Task: estimate the r2SCAN meta-GGA result for CuGa2 in I4/mcm.
Answer: ε1 at 633 nm -17 and imaginary permittivity ε″ at 633 nm 31

Q: What does r2SCAN meta-GGA give for copper(II) gallate in I4_1/amd?
A: The electron effective mass for density of states calculations is 4.4 m₀, the 300 K effective density of conduction-band states NC is 2.3e+20 cm⁻³, the spacing of the two lowest conduction bands in the spin channel of the CBM is 0.00 eV, the effective mass of holes is 2.3 m₀, the valence band DOS mass is 8.7 m₀ and the effective density of states for holes at T = 300 K is 6.5e+20 cm⁻³.

Q: What does r2SCAN+rVV10 give for KLaTe4 in P4/nbm?
A: The mh* (ab plane) is 0.33 m₀ and the hole effective mass along c is 16 m₀.

Task: estimate the r2SCAN meta-GGA result for KCoUN3 in P2_1/m.
Answer: hole effective mass along [010] 1.8 m₀, mh* at 6° from [101] 3.4 m₀ and mh* at 9° from [10−1] 15 m₀

Task: estimate the r2SCAN+U result for hexavanadium tridecaoxide in C2/m.
Answer: C44 62.1 GPa, C55 66.1 GPa, C66 54.1 GPa, C15 0.9 GPa, C25 -0.9 GPa and C35 9.3 GPa

Task: estimate the r2SCAN+rVV10 result for Tl3Ca2UTe6 in C2/m.
Answer: formation enthalpy -1.03 eV atom⁻¹

Task: estimate the HSE06 hybrid DFT result for yttrium orthoferrite in C2/m.
Answer: largest magnitude of the magnetisation integrated over one Fe-centred atomic sphere 3.96 μB and largest magnitude of the magnetisation integrated over one O-centred atomic sphere 0.19 μB

Q: What does r2SCAN meta-GGA give for LaEu2PdPt2Pb3 in Amm2?
A: The nearest-neighbour bond length d(Pd–Pb) is 2.88 Å, the nearest-neighbour bond length d(Pt–Pb) is 2.97 Å, the nearest-neighbour bond length d(La–Pt) is 3.07 Å and the nearest-neighbour bond length d(Eu–Pt) is 3.16 Å.

Q: What does r2SCAN+rVV10 give for Au2Bi2Sb in R-3m?
A: The plasma frequency ωp is 8.19 eV, the root-mean-square Fermi velocity is 11.2 ×10⁵ m/s, the ρλ is 8.69 ×10⁻¹⁶ Ω m², the minimum unscreened plasma frequency is 7.88 eV, the ωp,max is 8.78 eV and the electrical resistivity times electron mean free path (ρ·λ) for transport along the best axis is 8.03 ×10⁻¹⁶ Ω m².

Task: estimate the r2SCAN+rVV10 result for GdPSeS3 in P2_1/m.
Answer: bulk elastic modulus 27 GPa

Task: estimate the r2SCAN meta-GGA result for Sr2InTiS5 in Cmc2_1.
Answer: average Bader volume of Sr 18.7 Å^3, average Bader volume of In 17.1 Å^3, average Bader volume of Ti 10.8 Å^3 and average Bader volume of S 28.8 Å^3

When RbSb3Se5 (P21/c) is measured, the volume is 29.61 Å³/atom (diffraction).
Q: What does r2SCAN+rVV10 give for RbSb3Se5 in Pnma?
A: The average volume per atom is 30.7 Å³/atom.